DFT results

AuC₂Rb (space group P4/mmm) | HSE06 | computed minimum direct band gap: 3.227 eV | arithmetic mean of the Voigt and Reuss shear moduli: 16.35 GPa | Young's modulus (Voigt–Reuss–Hill average): 42.20 GPa | elastic tensor component C11: 24.93 GPa | elastic tensor component C12: 12.14 GPa | elastic tensor component C13: 0.68 GPa
wurtzite SZn | PBEsol | computed minimum direct band gap: 2.155 eV [experiment: band gap 3.91 eV (2H, 2 K, gap at Gamma)]
rock-salt YN (space group Fm-3m), +0.8% biaxial strain in the (110) plane | GW (G0W0 from r2SCAN) | computed minimum direct band gap: 1.258 eV [experiment: unstrained YN (Fm-3m): smallest direct gap 1.45 eV (powder, optical absorption edge)]
Cu₄In₄SSe₇ (space group Imm2) | AK13 | computed minimum direct band gap: 0.518 eV
ordered Ge₀.₂Si₀.₈ (space group I4̄m2) | HSE06 | computed minimum direct band gap: 1.118 eV
Hg₄MgS₇Zn₂ (space group Imm2) | HSE06 | computed minimum direct band gap: 1.347 eV
C₇H₄Cl₂Se (space group P2₁/m) | r2SCAN+D3(BJ)-ATM | computed minimum direct band gap: 1.091 eV
Br₅IIn₂K₂ (space group P1) | HSE06 | computed minimum direct band gap: 2.538 eV | arithmetic mean of the Voigt and Reuss shear moduli: 4.71 GPa | Young's modulus (Voigt–Reuss–Hill average): 12.61 GPa | Poisson's ratio (Voigt–Reuss–Hill average): 0.337 | speed of sound (longitudinal, polycrystalline): 2.321 km s⁻¹ | aggregate shear-wave velocity V_S: 1.150 km s⁻¹
ordered Ba₀.₅Ca₀.₅O (space group P4/nmm) | HSE06 | computed minimum direct band gap: 3.639 eV | median optical transition energy E_med: 8.898 eV
AlAu3O6 (space group C2/m) | HSE06 | computed minimum direct band gap: 2.713 eV
Ca2LaBiO6 (space group C2/m) | GW (G0W0 from r2SCAN) | computed minimum direct band gap: 3.561 eV
BaO₈P₂Si (space group C2/m) | DD-RSH-CAM | computed minimum direct band gap: 9.966 eV
corundum-type Mg₄O₉Ta₂, under biaxial strain of +3% in the (112̄0) plane | r2SCAN0 | computed minimum direct band gap: 7.014 eV
AlO₂ (space group P1̄) | HSE12s | computed minimum direct band gap: 5.671 eV
Ca₂NSbZn (space group P2₁/m), under biaxial strain of +1% in the (100) plane, other dimensions fixed | HSE06 | computed minimum direct band gap: 1.458 eV | strain energy: 1.967 meV per atom | mean in-plane normal stress in the tension-positive convention: 1.244 GPa
CaF₆LiLu (space group P3) | r2SCAN | computed minimum direct band gap: 8.705 eV
ordered Cd₀.₇₅Hg₀.₂₅Te (space group R3m) | HSE06 | computed minimum direct band gap: 0.932 eV [experiment: Cd0.75Hg0.25Te (alloy, F-43m): optical gap 1.03 eV (film, electrodeposited, annealed at 300 C, optical absorption)]
O₆ScY₃ (space group R3̄), under biaxial strain of +2.25% in the (101̄0) plane | DD-r2SCANH | computed minimum direct band gap: 6.917 eV
NO₂ScSi (space group Imma), in the LuSiNO₂ lattice | HSE06 | computed minimum direct band gap: 2.734 eV
As₅O₁₄Sb₃ (space group P1̄) | r2SCAN0 | computed minimum direct band gap: 4.538 eV
As₄LaSc₃Se₄ (space group Pm) | HSE06 | computed minimum direct band gap: 0.904 eV
CdF₆Pb (space group R3̄), at p = 6 GPa | r2SCAN+rVV10 | computed minimum direct band gap: 3.041 eV
Zn4SnGeO8 (space group C2/m) | mBJ | computed minimum direct band gap: 3.064 eV
HgS₄SnZn₂ (space group I4̄2m), under biaxial strain of -1% in the (001) plane | HSE06 | computed minimum direct band gap: 2.206 eV | m_h* (harmonic average over directions): 1.405 m_e | strain energy: 0.865 meV per atom | mean in-plane normal stress in the tension-positive convention: -0.520 GPa